First-principles data

PBEsol run on TiPtSe3Te, sheet (remark: doubtful) finished: mean density of states in a window of roughly ±0.4 eV centred on EF = 0.239 states/eV per atom
LDA run on rock-salt TiC in Fm-3m, (001) surface, 6.4 Å film finished: vacuum work function = 4.80 eV [experiment: work function 3.8 eV ((001) face, experiment quoted from Oshima et al.)]
PBE run on wurtzite cadmium sulfide (10-10) in P63mc, 10.9 Å film finished: mean nearest-neighbor separation = 2.504 Å, z_max − z_min of the slab's atomic positions = 8.878 Å, separation of the closest pair of atoms = 2.433 Å
PBEsol run on Hf2CN in R-3m, under -0.5% of biaxial strain in the (0001) plane ({111} on the underlying cubic axes) finished: mean density of states in a window of roughly ±0.4 eV centred on EF = 0.230 states/eV per atom
PET-OMat-S (machine-learned potential) run on monoclinic molybdenum ditelluride, v_Te^{0} center (site 1 of 4), 24-atom cell, Mo-rich (remark: doubtful: it includes the strain energy of another functional's geometry) finished: formation enthalpy = 1.95 eV
PBE+D3(BJ) run on ordered PtS0.5Se1.5 in P3m1, P_S center, 1 in 4 finished: lattice parameter along the a axis = 3.721 Å, unit-cell parameter c = 9.492 Å, doped-site bond distance d_avg, averaged over the 3 nearest neighbours = 2.432 Å, relative change in volume per atom = -0.637 %
PBEsol run on carbon, N_C center in a sheet, 1 in 32 finished: lattice parameter along the a axis = 2.454 Å, thickness excluding van der Waals radii = 0.000 Å, doped-site bond distance d_avg, averaged over the 3 nearest neighbours = 1.406 Å, ΔA_atom/A_atom = -0.411 %
PBE run on beta-MnO2 in P42/mnm, V substituting for Mn, 1 in 8 (remark: doubtful: it includes the strain energy of another functional's geometry) finished: substitution energy = -2.40 eV
PBEsol run on ZrTi5N6 in C2/m, (100) surface, 6.4 Å film finished: mean nearest-neighbor separation = 2.079 Å, z_max − z_min of the slab's atomic positions = 4.517 Å, separation of the closest pair of atoms = 2.015 Å
PET-OMat-S+D3(BJ) (machine-learned potential) run on GaCsTeS in Cc (remark: doubtful: the cell and its end members may not have kept one structure) finished: alloy formation enthalpy from the C2/c parent compounds CsGaS2 and CsGaTe2 = 10.32 meV per atom
r²SCAN+D3(BJ) run on GaInS3 (11-20) in R3c, 6.4 Å film finished: calculated minimum direct energy gap = 1.655 eV [experiment: bulk GaInS3 (P61): band gap 2.73 eV (imaging spectroscopic ellipsometry)]
SevenNet-0 (machine-learned potential) run on Ni8MgMn3Sn4 in Pm-3m finished: maximum zone-centre vibrational frequency of the computational cell = 240.2 cm-1, alloy formation enthalpy from the Fm-3m parent compounds Ni2MnSn and Ni2MgSn = -5.737 meV per atom